Co2NiPd in P21/m was studied in vdW-DF-C09, where its total magnetic moment per atom equals 1.10 μ_B/atom.
Within PBEsol+SOC, Gd3S2F4 in I4/mmm, No. 139 (ε_[001] = +3%, uniaxial) is found to have a total magnetic moment per atom of 2.25 μ_B/atom.
Within DFT-PBEsol, the Fe-Co-Pt compound Fe2Co3Pt in P-3m1, No. 164 (ε_[0001] = +2.4%, uniaxial) is found to have a total magnetic moment per atom of 1.76 μ_B/atom.
Within DFT-PBEsol, the Fe-Pd compound FePd3 in Pmmn, No. 59 (all spins aligned parallel) is found to have a total magnetic moment per atom of 1.06 μ_B/atom. As measured, FePd3 (Cu3Au type, Pm-3m) has a saturation moment per atom of 1 μB (approximate value).
FeSi2 (iron disilicide) in P6/mmm, No. 191 was studied in DFT-HSE06, where its total magnetic moment per atom equals 1.03 μ_B/atom.
the Mg-Ti-Co compound MgTi3Co4 in R-3m, No. 166 was studied in LDA (VWN), where its total magnetic moment per atom equals 0.15 μ_B/atom.
the neptunium iron silicide NpFe2Si2 in I4/mmm, No. 139 (biaxially strained by +4.5% in the (001) plane, cell otherwise fixed) was studied in PBEsol+SOC (remark: doubtful), where its total magnetic moment per atom equals 0.00 μ_B/atom.
Within HSEsol, Fe2TeS6 in P42/mnm, No. 136 (under an applied pressure of 15 GPa) is found to have a total magnetic moment per atom of 0.26 μ_B/atom.
the strontium magnesium iron oxide Sr3MgFe2O9 in P-3m1, No. 164 was studied in SOGGA11, where its total magnetic moment per atom equals 0.00 μ_B/atom.
Within DFT-HSE06, Ti2CrCN2 in Fmm2, No. 42 is found to have a total magnetic moment per atom of 0.00 μ_B/atom.
full-Heusler MnCo2Sn ((111)-plane biaxial strain: +0.5%) was studied in DFT-HSE06, where its total magnetic moment per atom equals 1.54 μ_B/atom. When unstrained MnCo2Sn (Fm-3m) is measured, the saturation moment per atom is 1.27 μB (saturation magnetisation).
Within AM05, the chromium silver sulfide Cr2AgS4 in Fd-3m, No. 227 (tetrahedral magnetic structure) is found to have a total magnetic moment per atom of 0.00 μ_B/atom.